At the LDA level, Ge2Si3C3Sn2 in #160 (+2% (0001) biaxial strain) shows an energy relative to the unstrained cell of 9.979 meV/atom and a mean in-plane stress, positive in tension of 4.815 GPa.
At the AM05 level, dyscrasite (Ag3Sb) in #25 shows a formation energy of 0.1 eV per atom. Experiment gives Ag3Sb (Pmm2) a formation enthalpy of 0.841 kJ/mol (298.15 K, solid-state galvanic cell).
At the PBEsol level, cubic perovskite TaAgO3 (remark: doubtful) shows a formation energy of 0.4 eV per atom.
According to PW91, rutile PdO2 (external pressure of 2 GPa) has a volume of 11 Å³ per atom.
According to MACE-MPA-0 (machine-learned potential), Eu2STe in P4/mmm (-1% uniaxial strain along [001]) has a volume of 30 Å³ per atom.
According to SevenNet-l3i5 (machine-learned potential), ZrSi3C2Ge2 in #6 (remark: without LO-TO splitting) has a highest zone-center phonon frequency of 815 cm⁻¹.
At the r²SCAN level, Mg4HfSnO8 in #10 shows a formation energy of -2.9 eV per atom.
At the PBEsol level, Ta2O5 in #65 (remark: without LO-TO splitting) shows a highest zone-center phonon frequency of 845 cm⁻¹.
At the PBEsol level, MoP in I41md shows a volume of 14 Å³ per atom. In experiments on MoP (P-6m2), the volume is 14.35 Å³/atom (diffraction).
According to PBEsol, MgHfTiO5 in #38 has a hole mass (harmonic mean over directions) of 2.971 m_e, a shear modulus (Hill average) of 67.62 GPa, a Young's modulus (Hill average) of 177.9 GPa, a Poisson's ratio (Hill average) of 0.316 and a longitudinal speed of sound in a polycrystal of 6.696 km/s.
At the PBE level, Ag2CuSn in #25 (+2% (001) biaxial strain) shows a longest distance from Cu to its first shell of neighbours of 3.086 Å and a strain normal to the (001) plane of -2.169 %.
At the r²SCAN level, CdZn3S2Te2 in #35 (uniaxial strain ε = +0.5% along [001]) shows a longest distance from S to its first shell of neighbours of 2.569 Å and a mean transverse strain of -0.184 %.
At the SevenNet-l3i5 (machine-learned potential) level, Ba2AlTaO6 in #225 shows a bulk modulus of 164 GPa.
According to SevenNet-0 (machine-learned potential), Co10Pd5Ni in #6 (uniaxial strain ε = +2% along [001]) has a volume of 13 Å³ per atom.
According to LDA (VWN), InPbSe in #166 has a density of states within about 0.2 eV of the Fermi level of 0.444 states/eV per atom.
According to PET-OMat-S (machine-learned potential), HfZrCuAl in #216 has a volume of 18 Å³ per atom.